First-principles data

Calculations on inverse Heusler Mn2RuSn (#216) with r2SCAN meta-GGA (remark: without LO-TO splitting) yield a highest phonon wavenumber at q = 0 (without LO–TO splitting) of 237 1/cm.

Calculations on monoclinic SbSBr (antimony sulfobromide) (#12) with MACE-MPA-0+D3(BJ) (machine-learned potential) (remark: without LO-TO splitting) yield a highest phonon wavenumber at q = 0 (without LO–TO splitting) of 311 1/cm.

With DFT (PBEsol), we obtain for AgIn5Se8 (P-42m) (remark: without LO-TO splitting) a highest phonon wavenumber at q = 0 (without LO–TO splitting) of 228 1/cm.

With SevenNet-0 (machine-learned potential), we obtain for tetragonal AgAcPH (#129) ([100]–[001] shear strain: +2.4%) (remark: without LO-TO splitting) a highest phonon wavenumber at q = 0 (without LO–TO splitting) of 917 1/cm.

With HSEsol, we obtain for tetragonal Ir2Al3 (#139) (remark: without LO-TO splitting) a highest phonon wavenumber at q = 0 (without LO–TO splitting) of 431 1/cm.

Calculations on orthorhombic Hf2V2C3N (#47) with DFT (PBEsol) (remark: without LO-TO splitting) yield a highest phonon wavenumber at q = 0 (without LO–TO splitting) of 804 1/cm.

With r2SCAN meta-GGA, we obtain for orthorhombic Ti4N3 (#65) (remark: without LO-TO splitting) a highest phonon wavenumber at q = 0 (without LO–TO splitting) of 630 1/cm.

Calculations on NiAu2CuSn2 (Immm) (+2.25% uniaxial strain along [001]) with r2SCAN meta-GGA (remark: without LO-TO splitting) yield a highest phonon wavenumber at q = 0 (without LO–TO splitting) of 181 1/cm.

Calculations on orthorhombic NiAuIn (#74) with r2SCAN meta-GGA (remark: without LO-TO splitting) yield a highest phonon wavenumber at q = 0 (without LO–TO splitting) of 247 1/cm.

With DFT (PBEsol), we obtain for tetragonal Sr2Mn2OTe2F2 (#139) (-1.5% [110] uniaxial strain) (remark: without LO-TO splitting) a highest phonon wavenumber at q = 0 (without LO–TO splitting) of 360 1/cm.

As measured, GaAs (F-43m) has a highest zone-centre phonon of 267.5 cm⁻¹ (zone-centre TO phonon). With DFT (PBEsol), we obtain for zinc-blende gallium arsenide (remark: without LO-TO splitting) a highest phonon wavenumber at q = 0 (without LO–TO splitting) of 264 1/cm.

Experiment gives unstrained SiO2 (P42/mnm) a highest zone-centre phonon of 966.2 cm⁻¹ (Raman). With r2SCAN+D3(BJ), we obtain for tetragonal SiO2 (silica) (#122) (+1% [110] uniaxial strain) (remark: without LO-TO splitting) a highest phonon wavenumber at q = 0 (without LO–TO splitting) of 1124 1/cm.

With DFT (PBEsol), we obtain for Li2TlPO4 (I-42m) (-1.5% uniaxial strain along [100], other dimensions held) (remark: without LO-TO splitting) a highest phonon wavenumber at q = 0 (without LO–TO splitting) of 963 1/cm.

With r2SCAN meta-GGA, we obtain for tetragonal InB3N4 (#115) (remark: without LO-TO splitting) a highest phonon wavenumber at q = 0 (without LO–TO splitting) of 1103 1/cm.

With HSE06 hybrid DFT, we obtain for hexagonal TaZr2 (#191) (remark: without LO-TO splitting) a highest phonon wavenumber at q = 0 (without LO–TO splitting) of 179 1/cm.

With HSE06+D3(BJ), we obtain for rhombohedral MgAcSiBr (#166) (remark: without LO-TO splitting) a highest phonon wavenumber at q = 0 (without LO–TO splitting) of 342 1/cm.

With PET-MAD-S 1.6 (machine-learned potential), we obtain for tetragonal Sr2PdZnN (#123) (remark: without LO-TO splitting) a highest phonon wavenumber at q = 0 (without LO–TO splitting) of 636 1/cm.

Calculations on Rh5Ni (P4/mmm) (+2% uniaxial strain along [001], other dimensions held) with r2SCAN meta-GGA (remark: without LO-TO splitting) yield a highest phonon wavenumber at q = 0 (without LO–TO splitting) of 237 1/cm.

Measurements on unstrained Cu2O (cuprite, Pn-3m) find a highest zone-centre phonon of 605 cm⁻¹ (single crystal, infrared reflectance with Kramers-Kronig transformation). With r2SCAN meta-GGA, we obtain for cuprite (cuprous oxide) (-1.5% [110] uniaxial strain) (remark: without LO-TO splitting) a highest phonon wavenumber at q = 0 (without LO–TO splitting) of 649 1/cm.

When unstrained Ca2CuO3 (Immm) is measured, the highest zone-centre phonon is 670 cm⁻¹ (powder, FTIR transmission). Calculations on Ca2CuO3 (Immm) (-2% biaxial strain in the (100) plane) with r2SCAN meta-GGA (remark: without LO-TO splitting) yield a highest phonon wavenumber at q = 0 (without LO–TO splitting) of 735 1/cm.

With r2SCAN meta-GGA, we obtain for trigonal Rb2LiAlF6 (#164) (biaxially strained by -2% in the (11-20) plane) (remark: without LO-TO splitting) a highest phonon wavenumber at q = 0 (without LO–TO splitting) of 738 1/cm.

Calculations on MgZn5CdTe7 (Cm) with DFT (PBEsol) (remark: without LO-TO splitting) yield a highest phonon wavenumber at q = 0 (without LO–TO splitting) of 260 1/cm.

With PET-OMAD-S (machine-learned potential), we obtain for rhombohedral ordered Ga0.6Al0.4P0.6Sb0.4 (#160) (remark: without LO-TO splitting) a highest phonon wavenumber at q = 0 (without LO–TO splitting) of 421 1/cm.

With HISS, we obtain for Zn2SiO4 (Imma) (remark: without LO-TO splitting) a highest phonon wavenumber at q = 0 (without LO–TO splitting) of 800 1/cm.

Calculations on trigonal PdAuIn2 (#164) (+3% biaxial strain parallel to (0001), zero out-of-plane strain) with PET-OMat-S (machine-learned potential) (remark: without LO-TO splitting) yield a highest phonon wavenumber at q = 0 (without LO–TO splitting) of 158 1/cm.

Calculations on trigonal ZnHfN2 (#156) with DFT (PBEsol) (remark: without LO-TO splitting) yield a highest phonon wavenumber at q = 0 (without LO–TO splitting) of 702 1/cm.

With HSE06 hybrid DFT, we obtain for NaPtAgGe2 (I-4m2) (remark: without LO-TO splitting) a highest phonon wavenumber at q = 0 (without LO–TO splitting) of 228 1/cm.

With r2SCAN meta-GGA, we obtain for CaF2-type nickel disilicide (+2.25% biaxial strain parallel to (110), zero out-of-plane strain) (remark: without LO-TO splitting) a highest phonon wavenumber at q = 0 (without LO–TO splitting) of 318 1/cm.

Calculations on rhombohedral MgNbI4 (#166) (in the MgVI4 lattice) with rVV10 (remark: without LO-TO splitting) yield a highest phonon wavenumber at q = 0 (without LO–TO splitting) of 267 1/cm.

Calculations on tetragonal Ba2AgSbO6 (#87) with DFT (PBEsol) (remark: without LO-TO splitting) yield a highest phonon wavenumber at q = 0 (without LO–TO splitting) of 655 1/cm.

Calculations on orthorhombic HfVC (#31) with PET-OMat-S (machine-learned potential) (remark: without LO-TO splitting) yield a highest phonon wavenumber at q = 0 (without LO–TO splitting) of 639 1/cm.

With PET-OMAD-S (machine-learned potential), we obtain for monoclinic Pb2CdSnSe4 (#10) (remark: without LO-TO splitting) a highest phonon wavenumber at q = 0 (without LO–TO splitting) of 146 1/cm.